In experiments on GeO2 (P3221), the volume is 13.54 Å³/atom (298 K, diffraction). Calculations on alpha-quartz GeO2 (space group P3_221, No. 154) with SevenNet-0 (machine-learned potential) yield a cell volume per atom of 14 Å³/atom.
With PET-MAD-S 1.6 (machine-learned potential), we obtain for NbInO2S2 (space group Cmmm, No. 65) a Hill-averaged shear modulus GH of 52.37 GPa, a Young's modulus (Voigt–Reuss–Hill average) of 137.8 GPa, a Poisson's ratio (Hill) of 0.316, a longitudinal acoustic velocity (polycrystalline average) of 6.182 km s⁻¹, a transverse elastic wave velocity in the polycrystal of 3.208 km s⁻¹ and an elastic-constant Debye temperature TD of 419.7 K.